Calculated properties

GGA-PBEsol predicts that Ag$_{3}$Rb$_{3}$Sb$_{2}$ (space group R$\bar{3}$m) has a hole effective mass m$_{h}$* harmonically averaged over directions of 0.648 m0, an isotropic shear modulus μ (Hill approximation) of 9.02 GPa, a Young's modulus (Voigt–Reuss–Hill average) of 23.52 GPa, a stiffness matrix element C11 of 33.56 GPa, a stiffness matrix element C12 of 11.96 GPa and a stiffness matrix element C13 of 12.95 GPa.
MACE-MPA-0 (machine-learned potential) predicts that K2NaAuO (space group P4/mmm) has a bulk modulus B$_{0}$ of 24 GPa.
PET-MAD-S 1.6 (machine-learned potential) gives Ag3AuSe2 (space group R32) (+2% uniaxial strain along [11-20], other dimensions held) a lowest Γ-point phonon frequency excluding acoustic modes (imaginary reported as negative) of 39.65 cm-1.
SevenNet-0 (machine-learned potential) gives AlCsC$_{2}$S$_{6}$ (space group R$\bar{3}$) a bulk modulus B$_{0}$ of 23 GPa.
rVV10 predicts that BiSbSeTe$_{2}$ (space group P2/m) ([010] axis strained uniaxially by -1.5%) has a lowest Γ-point phonon frequency excluding acoustic modes (imaginary reported as negative) of 39.10 cm-1.
GGA-PBEsol gives Rb$_{2}$Cs$_{2}$OBr$_{2}$ (space group I4/mmm) a stiffness matrix element C44 of 2.46 GPa and a Poisson's ratio (Hill) of 0.313.
HSE gives GaInTi$_{6}$ (space group P$\bar{6}$m2) a lowest Γ-point phonon frequency excluding acoustic modes (imaginary reported as negative) of 115.8 cm-1.
r²SCAN gives TaNa$_{3}$S$_{4}$ (space group I$\bar{4}$2m) a mean high-frequency relative permittivity of 3.262, a zero-frequency electronic refractive index (directional average) of 1.806 and an optical birefringence (extraordinary minus ordinary) of -0.012.
GGA-PBEsol predicts that WMnCoGa (space group I4/mmm) has a calculated density of 12.41 g/cm^3, a nearest-neighbor distance averaged over all atoms of 2.475 angstrom, an a-axis lattice constant of 4.063 angstrom, a unit cell dimension c of 11.92 angstrom, an average distance d$_{avg}$ from Co to the 12 nearest atoms of 2.639 angstrom and an average distance d$_{avg}$ from Mn to the 12 nearest atoms of 2.637 angstrom.
r2SCAN+SOC predicts that Ga2N (space group R-3m) has an atomic volume of 12.4 A^3/atom.
LDA predicts that PdSr$_{2}$TeO$_{6}$ (space group C2/m) has an electron effective mass of 2.82 m0.
GGA-PBEsol predicts that PtCa$_{2}$O$_{4}$ (space group Imma) has an atomic volume of 13.9 A^3/atom.
HSE06+D3(BJ) predicts that Sn$_{2}$ZrS$_{5}$Se (space group P3m1) has a calculated bandgap of 1.27 eV.
GGA-PBEsol gives SnY$_{2}$S (space group R$\bar{3}$m) a θ$_{D}$ from elastic constants of 242.2 K.
r²SCAN gives IrMoZrTi (space group F$\bar{4}$3m) (cell parameters taken from TiTaMoIr) an electron-phonon mass enhancement parameter λ of 0.680 and a 300 K electron mean free path of 6.036 nm.
BLYP predicts that TaW2 (space group Cmmm) has a calculated bandgap of 0.00 eV.
DD-RSH-CAM+SOC predicts that HgCdSr$_{4}$As$_{4}$ (space group Cm) (-1% biaxial strain parallel to (001)) has a calculated bandgap of 0.90 eV.
GGA-PBEsol gives Hf$_{3}$C$_{2}$O (space group P$\bar{3}$m1) (remark: without LO-TO splitting) a top zone-centre optical mode of 631 cm-1.
HSE gives PtBa$_{4}$P (space group P2/m) (-1% biaxial strain parallel to (010)) a lowest Γ-point phonon frequency excluding acoustic modes (imaginary reported as negative) of 47.34 cm-1.
LDA gives InB$_{3}$P$_{3}$As (space group P3m1) (remark: doubtful: the cell is unstable against strain in DFT) a stiffness matrix element C11 of 238.4 GPa, a stiffness matrix element C12 of 63.08 GPa, a stiffness matrix element C13 of 18.30 GPa, a stiffness matrix element C33 of 66.92 GPa and a stiffness matrix element C44 of -36.70 GPa.
r²SCAN predicts that PtCo$_{3}$Si$_{8}$ (space group Pm$\bar{3}$m) has a near-Fermi-level density of states (DOS, window half-width ≈ 0.4 eV) of 0.289 states/eV per atom and a frequency of the highest optical mode at Γ in the computed cell of 459.5 cm-1.
GGA-PBEsol predicts that AgZnZr (space group I4mm) has an atomic volume of 17.3 A^3/atom.
PBEsol+U gives PtNiF$_{6}$ (space group R$\bar{3}$) (+1.5% biaxial strain parallel to (10$\bar{1}$0)) a largest local magnetic moment (spin contribution) of 1.797 Bohr magnetons.
HSE predicts that CuNaK$_{2}$F$_{6}$ (space group Fm$\bar{3}$m) has a lowest Γ-point phonon frequency excluding acoustic modes (imaginary reported as negative) of 17.98 cm-1.
GGA-PBEsol predicts that Ag3In (space group P63/mmc) (on the lattice of Pd3In) has a near-Fermi-level density of states (DOS, window half-width ≈ 0.2 eV) of 0.267 states/eV per atom.
GLLB-SC predicts that α-Zr$_{2}$N$_{2}$S ([0001] axis strained uniaxially by -0.8%) has a calculated bandgap of 1.80 eV. Experiment gives Zr2N2S (P63/mmc) an optical gap of 2.9 eV (film, nanostructure, 99 nm, ellipsometry).
r2SCAN+D3(BJ) predicts that Sb$_{2}$SnSe$_{5}$ (space group P1) (-0.8% biaxial strain parallel to (001)) has an atomic volume of 33.1 A^3/atom.
rVV10 predicts that PtO$_{2}$F$_{2}$ (space group P$\bar{1}$) has an electron effective mass of 1.92 m0.
r²SCAN predicts that AlCuPtNb (space group F$\bar{4}$3m) has an atomic volume of 15.0 A^3/atom.
HSE predicts that Rb4KH5 (space group R-3m) has a calculated minimum direct energy gap of 3.977 eV.
TM predicts that TiAgB (space group Cmcm) (+1.2% biaxial strain in the (100) plane) has an atomic volume of 12.5 A^3/atom.
LDA predicts that Mg2AlGa3O8 (space group R-3m) (remark: doubtful: it includes the strain energy of another functional's geometry) has an enthalpy of formation of -2.75 eV per atom.